Computed values

In the lab, BAs (zinc blende, F-43m) shows a bulk modulus of 148 GPa. When w-BAs is calculated with r2SCAN meta-GGA, the B$_0$ is 141 GPa.
We ran r2SCAN meta-GGA on CrNiRhPt (Pmmm) and found that its Ni quadrupolar coupling magnitude is 5.73 MHz, its Ni NQR frequency ν$_{NQR}$ (highest line) is 2.88 MHz, its electric field gradient V$_{zz}$ at Rh is 3.33 ×10²¹ V/m² and its electric field gradient asymmetry η at the rhodium nucleus is 0.93.